DFT results

orthorhombic BaF2 (space group Pnma); GW (G0W0@r²SCAN); calculated least direct gap: 10.93 eV; quasiparticle weight at valence top: 0.79; quasiparticle weight at conduction bottom: 0.88; calculated band gap with spin-orbit coupling: 10.90 eV; calculated least direct gap with spin-orbit coupling: 10.90 eV [experimental value: BaF2 (Fm-3m): smallest direct gap = 11.0 eV (far-UV reflectance); BaF2 (cubic fluorite, Fm-3m): band gap = 11.0 eV]
ErPt4In (space group F-43m); r²SCAN; interband ε2 (0.5 eV): 98; interband ε2 (0.75 eV): 31; interband ε2 (1 eV): 29; interband ε2 (1.25 eV): 24; interband ε2 (1.5 eV): 33; interband ε2 (2 eV): 26
Zr5NiAs3 (space group P63/mcm); r²SCAN; interband ε2 (3 eV): 13; interband ε2 (5 eV): 14
Zn₅Pd₂Ir (space group I4/mmm); r²SCAN; electrons per atom (filled shells, Ir 5d): 8.6; band centre from the Fermi level (filled shells, Ir 5d): -2.56 eV; electrons per atom (filled shells, Pd 4d): 9.5; band centre from the Fermi level (filled shells, Pd 4d): -3.21 eV; electrons per atom (filled shells, Zn 3d): 10; band centre from the Fermi level (filled shells, Zn 3d): -7.54 eV
Ta₃TiO₆ (space group R3̄); r²SCAN with spin–orbit coupling; valence spin splitting: 0.00 meV; valence spin splitting coefficient α: 0.00 eV Å; conduction spin splitting: 0.00 meV; conduction spin splitting coefficient α: 0.00 eV Å
BaFeP₂O₈ (space group C2/m); r²SCAN+U; magnetisation: 0.29 T; spin polarisation at Fermi level: 92 %
12R-CrNaCs₂F₆; r²SCAN+U; Curie Weiss temperature: -0.048 K
C₄H₁₄N₁₆O₂ (space group P1̄); r²SCAN+rVV10; electrons per atom (filled shells, N 2p): 3.5; band centre from the valence band top (filled shells, N 2p): -5.36 eV
ScEu₂SbO₆ (space group Fm3̄m); r²SCAN; mean Bader basin volume (Eu): 18.0 Å³; mean Bader basin volume (Sc): 7.9 Å³; mean Bader basin volume (Sb): 8.3 Å³; mean Bader basin volume (O): 13.1 Å³
GdTa3O9 (space group P-1); r²SCAN shifted to the HSE06 gap; onset of direct absorption at 1 per μm: 4.74 eV; calculated onset above band gap: 0.40 eV; onset of direct absorption at 10 per μm: 5.06 eV; direct absorption at 589 nm: 0.00 per μm; efficiency of an ideal solar cell 0.5 μm thick by direct absorption: 0.0 %
IrCo₂Mo (space group Cmcm); r²SCAN; field gradient Vzz (Mo): -3.08 ×10²¹ V/m²; field gradient's asymmetry (Mo): 0.58; quadrupole coupling size (Mo): 1.64 MHz; highest NQR line (Mo): 0.464 MHz; field gradient Vzz (Co): 2.05 ×10²¹ V/m²; field gradient's asymmetry (Co): 0.87
Y6Si2Te3Se (space group C2/m); r²SCAN+rVV10; resistivity times mean free path along worst axis: 35.7 ×10⁻¹⁶ Ω m²
IrAuS₂ (space group R3̄m); r²SCAN; bulk modulus: 130 GPa
CoGdH₆ (space group R3̄m); r²SCAN shifted to the HSE06 gap; refractive index at long wavelengths: 2.47; electronic permittivity: 6.12; refractive index at 589 nm: 2.60; birefringence at long wavelengths: 0.067; birefringence at 589 nm: 0.084; Abbe number: 16
NpK₃F₈ (space group I4/mmm); r²SCAN+U; sizes of spin moments (with spin-orbit coupling, Np): 1.68 μB; net spin moment (with spin-orbit coupling): 1.88 μB per formula unit
IrMoTa₆ (space group I4/mmm); r²SCAN; energy of formation: -0.3 eV per atom